Simulation summary

| formula | symmetry | case | lab value | method | result |
|---|---|---|---|---|---|
| cubic tin disulfide | No. 227 | - | SnS2 (berndtite, P-3m1): density 4.5 g/cm³ (synthetic) | LDA | a-axis lattice constant 10.25 Å; volumetric mass density 4.516 g/cc; average nearest-neighbour interatomic distance 2.555 Å |
| monoclinic Nb2ZrHfO8 | No. 10 | +0.8% uniaxial strain along [001] | - | GGA-PBE | a-axis lattice constant 6.156 Å; cell length b 3.558 Å; c 6.243 Å; volumetric mass density 7.510 g/cc; average nearest-neighbour interatomic distance 2.176 Å; minimum first-shell coordination distance d_min of Nb 2.165 Å |
| trigonal SnZrS2Se2 | No. 156 | +1% uniaxial strain along [1-100] | - | PBE+D3(BJ) | a-axis lattice constant 3.745 Å; c 11.77 Å; volumetric mass density 5.048 g/cc; average nearest-neighbour interatomic distance 2.619 Å; minimum first-shell coordination distance d_min of Sn 2.601 Å; longest Sn bond length in the first coordination shell 2.703 Å |
| trigonal Pd6SiGe2 | No. 143 | +0.8% biaxial strain in the (0001) plane | - | GGA-PBE | a-axis lattice constant 6.737 Å; c 3.483 Å; volumetric mass density 9.847 g/cc; average nearest-neighbour interatomic distance 2.507 Å; minimum first-shell coordination distance d_min of Pd 2.454 Å; longest Pd bond length in the first coordination shell 3.279 Å |
| paraelectric lithium niobate | - | at 3 GPa | LiNbO3 (R-3c) at ambient pressure: a = 5.138, c = 13.499 Å (diffraction); LiNbO3 (R3c) at ambient pressure: density 4.64 g/cm³ (298 K) | GGA-PBEsol | a-axis lattice constant 5.151 Å; c 13.57 Å; volumetric mass density 4.726 g/cc; average nearest-neighbour interatomic distance 1.945 Å; minimum first-shell coordination distance d_min of O 1.938 Å; longest O bond length in the first coordination shell 1.974 Å |
| Hf2Zr3N5 | C2/m | -1.2% biaxial strain in the (010) plane | - | GGA-PBEsol | a-axis lattice constant 10.49 Å; cell length b 3.231 Å; c 7.757 Å; volumetric mass density 10.17 g/cc; average nearest-neighbour interatomic distance 2.221 Å; minimum first-shell coordination distance d_min of Hf 2.190 Å |
| trigonal Ge2InGaTe5 | No. 156 | - | - | rev-vdW-DF2 | a-axis lattice constant 4.189 Å; c 16.77 Å; volumetric mass density 6.303 g/cc; average nearest-neighbour interatomic distance 2.879 Å |
| defect chalcopyrite Al2CdTe4 | - | -3% biaxial strain in the (001) plane | unstrained Al2CdTe4 (I-4): a = 6.01, c = 12.21 Å (powder); unstrained Al2CdTe4 (defect chalcopyrite, I-4): density 5.1 g/cm³ (structure assignment uncertain) | LDA | a-axis lattice constant 5.861 Å; c 12.06 Å; volumetric mass density 5.424 g/cc; average nearest-neighbour interatomic distance 2.623 Å; minimum first-shell coordination distance d_min of Al 2.599 Å; longest Al bond length in the first coordination shell 2.617 Å |
| rhombohedral AlGaAsSb | No. 160 | +1.6% biaxial strain in the (0001) plane | - | GGA-PBE | a-axis lattice constant 4.289 Å; c 20.59 Å; volumetric mass density 4.456 g/cc; average nearest-neighbour interatomic distance 2.557 Å; minimum first-shell coordination distance d_min of Ga 2.499 Å; longest Ga bond length in the first coordination shell 2.651 Å |
| rhombohedral VGe2Sb | No. 160 | - | - | GGA-PBEsol | a-axis lattice constant 3.632 Å; c 20.10 Å; volumetric mass density 6.898 g/cc; average nearest-neighbour interatomic distance 2.571 Å; minimum first-shell coordination distance d_min of Ge 2.519 Å; longest Ge bond length in the first coordination shell 3.012 Å |
| tetragonal In2Ag | No. 139 | at 1.5 GPa | - | GGA-PBE | a-axis lattice constant 3.253 Å; c 12.76 Å; volumetric mass density 8.305 g/cc; average nearest-neighbour interatomic distance 3.032 Å; minimum first-shell coordination distance d_min of In 3.032 Å; longest In bond length in the first coordination shell 3.344 Å |
| orthorhombic Zn4PtFeMn2 | No. 47 | -1% uniaxial strain along [100] | - | GGA-PBEsol | a-axis lattice constant 2.677 Å; cell length b 5.297 Å; c 7.350 Å; volumetric mass density 9.915 g/cc; average nearest-neighbour interatomic distance 2.606 Å; minimum first-shell coordination distance d_min of Pt 2.649 Å |
| TiMoAl4 | F222 | - | - | GGA-PBE | a-axis lattice constant 5.029 Å; cell length b 8.366 Å; c 9.131 Å; volumetric mass density 4.352 g/cc; average nearest-neighbour interatomic distance 2.693 Å |
| monoclinic Sn8Cu5Au3 | No. 6 | +2% uniaxial strain along [001] | - | GGA-PBEsol | a-axis lattice constant 7.207 Å; cell length b 4.199 Å; c 10.60 Å; volumetric mass density 9.621 g/cc; average nearest-neighbour interatomic distance 2.634 Å; minimum first-shell coordination distance d_min of Au 2.619 Å |
| orthorhombic Mg2Na4SeS3 | No. 42 | +1.5% uniaxial strain along [010] | - | GGA-PBEsol | a-axis lattice constant 8.802 Å; cell length b 9.004 Å; c 12.84 Å; volumetric mass density 2.061 g/cc; average nearest-neighbour interatomic distance 2.641 Å; minimum first-shell coordination distance d_min of Mg 2.550 Å |
| orthorhombic ZnMgO2 | No. 31 | +0.5% biaxial strain in the (001) plane | - | GGA-PBEsol | a-axis lattice constant 3.285 Å; cell length b 5.500 Å; c 5.493 Å; volumetric mass density 4.072 g/cc; average nearest-neighbour interatomic distance 1.950 Å; minimum first-shell coordination distance d_min of O 1.948 Å |
| tetragonal NiLaBN | No. 129 | - | a = 3.727 Å (tetragonal) | GGA-PBEsol | a-axis lattice constant 3.705 Å; c 7.369 Å; volumetric mass density 7.303 g/cc; average nearest-neighbour interatomic distance 1.880 Å; minimum first-shell coordination distance d_min of Ni 2.121 Å; longest Ni bond length in the first coordination shell 2.121 Å |
| tetragonal NiLa2SiO6 | No. 123 | at 6 GPa | - | GGA-PBEsol | a-axis lattice constant 3.704 Å; c 7.644 Å; volumetric mass density 7.293 g/cc; average nearest-neighbour interatomic distance 1.954 Å; ⟨d⟩ from the Si site to its 6 NNs 1.802 Å |
| monoclinic Ni3PtSi4 | No. 6 | +0.5% biaxial strain in the (001) plane | - | GGA-PBEsol | a-axis lattice constant 5.256 Å; cell length b 3.425 Å; c 5.657 Å; volumetric mass density 7.883 g/cc; average nearest-neighbour interatomic distance 2.305 Å; minimum first-shell coordination distance d_min of Ni 2.245 Å |
| monoclinic Al2Ga4P5As | No. 8 | - | - | GGA-PBEsol | a-axis lattice constant 14.39 Å; cell length b 3.868 Å; c 9.241 Å; volumetric mass density 3.778 g/cc; average nearest-neighbour interatomic distance 2.363 Å; β angle of the conventional unit cell 105.9 degrees |
| Au3InSn4 | P-3m1 | -2.25% biaxial strain in the (11-20) plane | - | GGA-PBEsol | a-axis lattice constant 4.335 Å; c 22.76 Å; volumetric mass density 10.33 g/cc; average nearest-neighbour interatomic distance 2.807 Å; minimum first-shell coordination distance d_min of Sn 2.779 Å; longest Sn bond length in the first coordination shell 3.567 Å |
| rhombohedral TaLi2SbO6 | No. 146 | at 9 GPa | - | GGA-PBE | a-axis lattice constant 5.073 Å; c 13.62 Å; volumetric mass density 6.769 g/cc; average nearest-neighbour interatomic distance 1.941 Å |
| rhombohedral SnPt2Mn2Sb | No. 160 | - | - | GGA-PBEsol | a-axis lattice constant 4.326 Å; c 21.21 Å; volumetric mass density 10.73 g/cc; average nearest-neighbour interatomic distance 2.639 Å |
| PtTe | R-3m | - | a = 3.963, c = 19.983 Å (ZrCl type, monoclinic structure described in idealised rhombohedral symmetry, hexagonal axes) | PBE+D3(BJ) | a-axis lattice constant 3.969 Å; c 19.63 Å; volumetric mass density 12.01 g/cc; average nearest-neighbour interatomic distance 2.605 Å; minimum first-shell coordination distance d_min of Te 2.605 Å; longest Te bond length in the first coordination shell 2.605 Å |